First-principles data

| Formula | Space group | experimental value | Theory | Remark | Volume [Å³ per atom] |
|---|---|---|---|---|---|
| CrF₃ | R-3c | - | optB88-vdW | - | 11.6 |
| galena (PbS) | Fm-3m | volume = 25.91 Å³/atom (150 K, diffraction) | MS2 | - | 26.2 |
| β-Nb₃Br₈ | - | volume = 25.64 Å³/atom (diffraction) | revTPSS | it relaxed far from the starting structure | 28.5 |
| NdB₆ | Pm-3m | volume = 10.05 Å³/atom (diffraction) | r²SCANh | - | 10.0 |
| Na₂Ga₂GeS₆ | Fdd2 | volume = 23.31 Å³/atom (293 K, diffraction) | r²SCANh | - | 23.7 |
| xenotime-type ScPO₄ | - | volume = 10.43 Å³/atom (diffraction) | HSE06+D3 | - | 10.3 |
| cubic perovskite CsCaCl₃ | - | - | revPBE | - | 34.6 |
| Tl4CdI6 | P4/mnc | volume = 37.19 Å³/atom (293 K, diffraction) | SCAN | - | 38.0 |
| Mn5Si3O12 | Ia-3d | volume = 10.40 Å³/atom (diffraction) | vdW-DF2 | - | 11.1 |
| Sr2CaWO6 | P21/c | volume = 13.84 Å³/atom (293 K, diffraction) | revPBE | - | 14.5 |
| orthorhombic ZnGeN₂ | - | volume = 11.40 Å³/atom (diffraction) | DFT (PBE) | - | 11.7 |
| Cs2CdGe3Se8 | P212121 | volume = 31.10 Å³/atom (293 K, diffraction) | AM05 | - | 34.4 |
| L21 Ni₂MnGa | - | - | r²SCANh | - | 12.3 |
| Fe2P-type Pd₂Ge | - | - | vdW-DF2 | - | 17.2 |
| B2 NiGa | - | volume = 12.09 Å³/atom (diffraction) | BLYP | - | 13.2 |
| V₂GeC | P6₃/mmc | - | DFT (LDA) | - | 11.2 |
| Ba₃Tb₂P₄S₁₆ | Pbcn | volume = 24.74 Å³/atom (293 K, diffraction) | optB88-vdW | - | 25.0 |
| zinc-blende AlP | F-43m | - | PET-OMat (a learned potential that was trained on PBE), at its own relaxed structure and not DFT's | - | 20.9 |
| AgAsSe₂ | R-3m | volume = 22.54 Å³/atom (diffraction) | DFT (PBE) | - | 21.8 |
| cubic SiB₆ | - | volume = 10.06 Å³/atom (diffraction) | DFT (PBE) | - | 10.1 |
| RbCuZrS3 | Cmcm | - | vdW-DF-cx | - | 21.9 |
| CeN | Fm-3m | volume = 15.73 Å³/atom (diffraction) | rev-vdW-DF2 | - | 15.9 |
| shandite Co₃Sn₂S₂ | - | volume = 15.54 Å³/atom (diffraction) | r²SCAN+D3 | - | 15.1 |
| Rh2Si | Pnma | - | DFT (PBEsol) | - | 13.0 |
| Bi₄Ge₃O₁₂ | I-43d | volume = 15.22 Å³/atom (diffraction) | vdW-DF2 | - | 16.9 |
| PbBi₂S₄ | Pnma | volume = 24.86 Å³/atom (diffraction) | DFT (LDA) | - | 23.7 |
| LiSrAl₃N₄ | P-1 | - | hybrid DFT (HSE06) | - | 11.4 |
| Cr2O3 | R-3c | volume = 9.62 Å³/atom (diffraction) | SCAN | - | 9.6 |
| AlCl₃ | C2/m | volume = 22.09 Å³/atom (diffraction) | r²SCAN+rVV10 | - | 22.1 |
| ZnAs₂ | P2₁/c | volume = 23.29 Å³/atom (diffraction) | DFT (PBE) | - | 24.2 |
| Eu | Im-3m | - | HSEsol | - | 46.8 |
| β′-CuZn | - | volume = 12.77 Å³/atom (diffraction) | r²SCANh | - | 12.5 |